| Formula | Symmetry | System | experimental value | Functional | Remark | Result |
|---|---|---|---|---|---|---|
| Ru₂HgSi | #123 | uniaxial strain ε = +1.2% along [110] | - | DFT-PBE | - | density of electronic states g(E) within roughly 0.2 eV on either side of the Fermi level 1.071 states/eV per atom; average band velocity magnitude at E_F 3.131 10⁵ m/s |
| TaMoSe₃Te | - | two-dimensional crystal, ε_biax = +2% in plane | - | rSCAN | - | density of electronic states g(E) within roughly 0.2 eV on either side of the Fermi level 0.448 states/eV per atom |
| Cd2PF | R-3m | at 10 GPa | - | DFT (LDA) | doubtful | density of electronic states g(E) within roughly 0.2 eV on either side of the Fermi level 0.041 states/eV per atom |
| PtNi₃Ge₂Si₂ | #6 | - | - | WC | - | density of electronic states g(E) within roughly 0.2 eV on either side of the Fermi level 0.335 states/eV per atom |
| MgAgAs-type LuAuSn | - | - | - | DFT-PBEsol | - | density of electronic states g(E) within roughly 0.2 eV on either side of the Fermi level 0.071 states/eV per atom; polycrystalline shear modulus in the Voigt-Reuss-Hill approximation 47.29 GPa; Hill-averaged Young's modulus 122.4 GPa; stiffness matrix element C11 149.0 GPa; stiffness matrix element C12 73.68 GPa; stiffness matrix element C44 55.10 GPa |
| Hf₂TaS₃Se₃ | #156 | (0001)-plane biaxial strain: -3.6% | - | DFT-PBEsol | - | density of electronic states g(E) within roughly 0.2 eV on either side of the Fermi level 0.313 states/eV per atom |
| ordered Ta₀.₅Nb₀.₅N | #187 | - | - | WC | - | density of electronic states g(E) within roughly 0.2 eV on either side of the Fermi level 0.076 states/eV per atom |
| Mn₂CoNiGe₂ | #187 | - | - | DFT-PBEsol | - | density of electronic states g(E) within roughly 0.2 eV on either side of the Fermi level 0.775 states/eV per atom; spin polarisation near the Fermi level -16.62 %; largest local spin magnetic moment μ_spin 2.472 Bohr magnetons |
| SrRuO₃ | #140 | (110)-plane biaxial strain: +1% | unstrained SrRuO3 (Pnma): ordered moment = 1.4 μB (for Ru, neutron powder diffraction) | DFT-r2SCAN | - | density of electronic states g(E) within roughly 0.2 eV on either side of the Fermi level 0.268 states/eV per atom; spin polarisation near the Fermi level -81.54 %; largest local spin magnetic moment μ_spin 1.446 Bohr magnetons; E_strain 2.785 meV per atom; mean in-plane stress (negative in compression) 3.751 GPa |
| HfTa₂W₂C₅ | #44 | - | - | TPSS | - | density of electronic states g(E) within roughly 0.2 eV on either side of the Fermi level 0.403 states/eV per atom |
| NiAs-type MoN | P63/mmc | +3% uniaxial strain along [11-20] | - | DFT-PBEsol | - | density of electronic states g(E) within roughly 0.2 eV on either side of the Fermi level 0.474 states/eV per atom; average band velocity magnitude at E_F 6.800 10⁵ m/s; E_strain 12.77 meV per atom; axial stress under uniaxial loading (tensile positive) 14.08 GPa |
| ordered Sn₀.₂₅Ge₀.₂₅Si₀.₅P | #82 | - | - | DFT-r2SCAN | - | density of electronic states g(E) within roughly 0.2 eV on either side of the Fermi level 0.341 states/eV per atom |
| HfZr₂Cr | #47 | (010)-plane biaxial strain: -3% | - | DFT-PBEsol | - | density of electronic states g(E) within roughly 0.2 eV on either side of the Fermi level 1.429 states/eV per atom; average band velocity magnitude at E_F 3.333 10⁵ m/s; spin polarisation near the Fermi level -17.64 %; largest local spin magnetic moment μ_spin 2.151 Bohr magnetons; E_strain 16.43 meV per atom; mean in-plane stress (negative in compression) -4.502 GPa |
| ordered Hf₀.₂Zr₀.₄Ti₀.₄N | #71 | (001)-plane biaxial strain: -0.5% | - | DFT-PBEsol | - | density of electronic states g(E) within roughly 0.2 eV on either side of the Fermi level 0.373 states/eV per atom; E_strain 0.944 meV per atom; mean in-plane stress (negative in compression) -2.853 GPa |
| ordered W₀.₁₂₅Mo₀.₈₇₅ | #10 | (100)-plane biaxial strain: +1.6% | - | revPBE | - | density of electronic states g(E) within roughly 0.2 eV on either side of the Fermi level 0.637 states/eV per atom |
| ZrN | P63/mmc | +1.5% biaxial strain in the (0001) plane | - | DFT-PBEsol | - | density of electronic states g(E) within roughly 0.2 eV on either side of the Fermi level 0.253 states/eV per atom; E_strain 9.373 meV per atom; mean in-plane stress (negative in compression) 8.631 GPa |